Simulation summary

Li2CuTaO4 in C2/c
functional: HSE06
calculated bandgap: 3.58 eV

Li3YB2O6 in P2_1/c
functional: GW (G0W0 from r2SCAN)
calculated bandgap: 7.85 eV

KAuSe in Pmma
functional: HSE06
calculated bandgap: 2.51 eV

AgRh(CO3)2 in R-3
functional: an optimally tuned hybrid with spin-orbit coupling
calculated bandgap: 5.26 eV

BiRbF4 in P4/mmm
functional: G0W0 with spin-orbit coupling
calculated bandgap: 5.76 eV

MoLa2O6 in I4_1/acd
functional: HSE06
calculated bandgap: 4.00 eV
experiment: optical gap = 3.65 eV (at an unstated temperature, by reflection spectroscopy, on a powder)

La3TlC in Pm-3m
functional: r2SCANh
calculated bandgap: 0.00 eV

Zn3CuSc2 in R-3m
functional: r2SCAN
calculated bandgap: 0.00 eV

NIO5 in Cm
functional: HSE06
calculated bandgap: 3.55 eV

Au3Mg in P6_3/mmc
functional: r2SCAN
calculated bandgap: 0.00 eV

Li2RhSb in F-43m
functional: r2SCAN+rVV10
calculated bandgap: 0.00 eV

AuBaTeF in Cmme
functional: G0W0 with spin-orbit coupling
calculated bandgap: 2.53 eV